{"compound": "K2Na(NH2)3", "space_group": "P4_2/m, tetragonal", "method": "HSE", "computed band gap [eV]": 3.52}
{"compound": "Ra2CaCu2HgO6", "space_group": "P4/mmm, tetragonal", "method": "HSE", "computed band gap [eV]": 1.64}
{"compound": "Na2Cr2PaS6", "space_group": "C2/m", "method": "r²SCAN", "computed band gap [eV]": 0.00}
{"compound": "Fr2KDyCl6", "space_group": "Fm-3m, cubic", "method": "HSE", "remark": "4f levels left out", "computed band gap [eV]": 6.39}
{"compound": "La2HfN2Se2", "space_group": "I4/mmm", "method": "HSE", "computed band gap [eV]": 1.75}
{"compound": "HfPt5Au2", "space_group": "I4/mmm, tetragonal", "method": "r²SCAN", "computed band gap [eV]": 0.00}
{"compound": "Tl4SnSe3", "space_group": "I4/mcm, tetragonal", "method": "HSE", "computed band gap [eV]": 0.00}
{"compound": "AgMnS2", "space_group": "P-1, triclinic", "method": "r²SCAN", "computed band gap [eV]": 0.28}
{"compound": "IOCl", "space_group": "P2_1/c, monoclinic", "method": "r2SCAN+rVV10", "computed band gap [eV]": 1.69}
{"compound": "CsTlZnCl4", "space_group": "P2_1/m, monoclinic", "method": "HSE", "computed band gap [eV]": 4.79}
{"compound": "NaCuHfS3", "space_group": "Cmcm, orthorhombic", "measured": "NaCuHfS3 (Pnma): band gap 1.5 eV (powder, diffuse reflectance)", "method": "r²SCAN", "computed band gap [eV]": 0.94}
{"compound": "CoCu", "space_group": "P3m1, trigonal", "method": "HSE", "computed band gap [eV]": 0.00}
{"compound": "TbCu3Fe4O12", "space_group": "Im-3", "method": "HSE", "remark": "4f levels left out", "computed band gap [eV]": 2.07}
{"compound": "SrLaReN4", "space_group": "P21/m", "method": "HSE", "computed band gap [eV]": 3.30}
{"compound": "Ba2AmSnO6", "space_group": "Fm-3m, cubic", "method": "HSE", "computed band gap [eV]": 2.39}
{"compound": "C15H9BF2O3", "space_group": "P-1, triclinic", "method": "HSE", "computed band gap [eV]": 2.57}